Calculated properties

r²SCAN run on dysprosium aluminum oxide DyAlO₃ (space group P6₃/mmc) finished: D_calc = 6.71 g/cm^3, formation energy with respect to competing phases = 123 meV per atom; vs experiment: DyAlO3 (perovskite, Pnma): density = 7.702 g/cm³ (from unit-cell volume)
r²SCAN run on lithium ytterbium aluminum fluoride LiYbAlF₆ (space group P3̄1c) finished: D_calc = 4.96 g/cm^3, formation energy with respect to competing phases = -6 meV per atom, cohesion energy = 5.17 eV/atom
HSE06 run on lead mercury fluoride PbHgF₆ (space group R3̄) finished: calculated smallest valence-to-conduction band separation at the same k-point = 3.08 eV
r²SCAN+rVV10 run on CsKTeS₂ (space group Cmc2₁) finished: D_calc = 3.69 g/cm^3, cohesion energy = 3.05 eV/atom
linear response in PBEsol run on LiPtZnAl intermetallic (space group F4̄3m) finished: electron-phonon coupling constant λ = 0.36
PBE run on calcium yttrium osmium silicide CaYOs₂Si₂ (space group P4mm) finished: magnetization M = 0.0 μ_B/atom
r²SCAN+rVV10 run on sodium nickel germanide Na₃NiGe₃ (space group Cmcm) finished: mean atomic volume = 22 Å³ per atom
r²SCAN+rVV10 run on Zn3F7 (space group Cmmm) finished: E_form = -2.3 eV/atom
the Bethe-Salpeter equation (on r²SCAN's bands) run on potassium barium bromide K₂BaBr₄ (space group I4̄2d) finished: BSE binding energy of the lowest singlet exciton = 0.912 eV, energy of the first bright exciton relative to the lowest singlet exciton = 70 meV, splitting between the lowest singlet and the first non-dark singlet = 0.000 meV, exciton singlet–triplet splitting = 109.3 meV
r²SCAN+D4 run on TaMoSe3Cl (space group P3m1) finished: magnetization M = 0.0 μ_B/atom
r²SCAN run on cubic Nb₃Sn, no spin finished: mean atomic volume = 19 Å³ per atom; vs experiment: Nb3Sn (Pm-3n): volume = 18.64 Å³/atom (diffraction)
HSE06+D3 run on K₂(NO₂)Cl (space group Pmc2₁) finished: calculated smallest valence-to-conduction band separation at the same k-point = 4.55 eV, D_calc = 2.34 g/cm^3, formation energy with respect to competing phases = 55 meV per atom
HSE06 run on gallium chloride GaCl₃ (space group C2/m) finished: calculated E_gap = 5.6 eV
r²SCAN+rVV10 run on SrY₂Te₃Se₃ (space group Pmmn) finished: mean atomic volume = 27 Å³ per atom
r²SCAN+rVV10 run on NaGaBrCl₃ (space group Cm) finished: static dielectric constant ε0 = 8
r²SCAN+rVV10 run on Hf3TiN2Cl4 (space group Pm) finished: width of the energy window where the principal components of Re ε differ in sign = 1.19 eV, C* = 7, color coordinate L* = 70, a* = -1, CIELAB yellow-blue coordinate b* = 7, minimum plasma energy over polarizations = 0.42 eV